- ordered W$_{0.5}$Mo$_{0.5}$Te$_{2}$, 2D sheet, +2.4% in-plane biaxial strain: DFT (PBE) directionally averaged hole effective mass (harmonic mean) 0.481 mₑ, strain energy per atom 13.65 meV/atom, mean in-plane 2D stress (positive = tensile) 2.325 N/m
- Ca3AsSb (space group Pm-3m): SevenNet-0 (machine-learned potential) enthalpy of formation -0.92 eV/atom
- Co-Ir-Ni-Cu compound Co$_{2}$Ir$_{2}$NiCu$_{3}$ (space group P1, #1): DFT (PBE) distance from Co to its farthest first-shell neighbor 2.711 Å
- CdI2-type zirconium ditelluride: rVV10 (remark: without LO-TO splitting) highest-frequency Γ mode without LO–TO splitting 204 1/cm
- barium zirconate (space group I4/mcm, #140), -1.5% [001] uniaxial strain, lateral dimensions fixed: SevenNet-0 (machine-learned potential) (remark: without LO-TO splitting) highest-frequency Γ mode without LO–TO splitting 799 1/cm; vs lab value: unstrained BaZrO3 (cubic perovskite, Pm-3m): highest zone-centre phonon = 516 cm⁻¹ (single crystal, infrared reflectivity with Kramers-Kronig analysis)
- Na2Si2O5 (space group P4/mmm): DFT (PBE) theoretical lowest direct bandgap 2.655 eV
- Ru-Co compound Ru$_{7}$Co (space group Amm2, #38), under uniaxial strain of +1% in the [001] direction: DFT (PBEsol) density of states within about 0.2 eV of the Fermi energy 0.952 states/eV per atom, strain energy per atom 1.832 meV/atom, σ$_{uniaxial}$ (tensile > 0) 4.669 GPa
- Ru-Co compound RuCo (space group R$\bar{3}$m, #166), constrained to the RuIr lattice: DFT-LDA density of states within about 0.2 eV of the Fermi energy 1.632 states/eV per atom, mean Fermi speed 3.545 10⁵ m/s, degree of spin polarisation around E$_{F}$ -18.87 %, largest atomic spin magnetic moment 1.176 μ_B
- Cu4OS (space group P-43m): PBE+U directionally averaged hole effective mass (harmonic mean) 0.637 mₑ
- PtAu (space group Pm-3m): r2SCAN meta-GGA bulk elastic modulus 204 GPa
- Ge3Si3N8 (space group R-3m), +2.4% uniaxial strain along [0001]: PET-OMAD-S (machine-learned potential) strain energy per atom 9.519 meV/atom, σ$_{uniaxial}$ (tensile > 0) 13.92 GPa
- Li$_{2}$PbSi (lithium lead silicide) (space group P6$_{3}$/mmc, #194), under 0.5 GPa: PW91 (remark: doubtful) density of states within about 0.2 eV of the Fermi energy 0.358 states/eV per atom
- bismuth oxide (space group Fd$\bar{3}$m, #227): HSE06@PBE theoretical band gap E$_{g}$ 3.88 eV; vs lab value: Bi2O3 (α, monoclinic, P21/c): band gap = 2.85 eV
- ordered Ba$_{0.25}$Sr$_{0.75}$F$_{2}$ (space group R$\bar{3}$m, #166), (0001) plane strained biaxially by +1%, remaining dimensions unchanged: DFT (PBEsol) mean nearest-neighbour (NN) spacing 2.508 Å, minimum first-shell distance around Sr 2.480 Å, distance from Sr to its farthest first-shell neighbor 2.550 Å
- PtNi3PbSi (space group P3m1): SevenNet-l3i5 (machine-learned potential) (remark: without LO-TO splitting) highest-frequency Γ mode without LO–TO splitting 408 1/cm
- In$_{2}$AlSb$_{3}$ (indium aluminum antimonide) (space group P3m1, #156): DFT (PBE) enthalpy of formation -0.13 eV/atom